We ran r2SCAN0 on α-lithium metaborate and found that its computed band-gap energy is 8.6 eV. Experimentally, it has an optical gap of 7.56 eV (vacuum-UV transmission cutoff).